DFT results

## ScAlN2 (I41/amd)
PBE results
density: 4.085 g/cm³
average nearest-neighbour interatomic distance: 2.046 Å
a-axis length: 4.399 Å
lattice parameter c: 8.397 Å
shortest interatomic distance involving Al: 1.995 Å

## Ruddlesden-Popper Sr₂MnO₄
CHGNet 0.3.0 (machine-learned potential) results
atomic volume: 13.4 Å³/atom
lab value: volume 12.80 Å³/atom (diffraction)

## BiSbSeTe₂ (R3m, no. 160), +2.4% uniaxial strain along [0001]
HSE06@PBE results
calculated smallest direct gap: 0.209 eV

## Ba2AlTaO6 (P4/mmm), +5.4% shear strain between [100] and [001]
TPSS results
remark: doubtful
harmonic average of the effective mass of holes over crystal directions: 1.494 m0

## otavite (CdCO3) (R-3c)
PBE results
electron effective mass: 0.56 m0

## 18R-ZnS
mBJ results
electron effective mass: 0.27 m0
lab value: ZnS (phase not stated): electron mass 0.27 m_e

## rocksalt HfC (Fm-3m, no. 225)
vdW-DF2 results
calculated E_gap: 0.00 eV

## PbSiCSn (Pmm2), -1% uniaxial strain along [010]
rev-vdW-DF2 results
atomic volume: 22.5 Å³/atom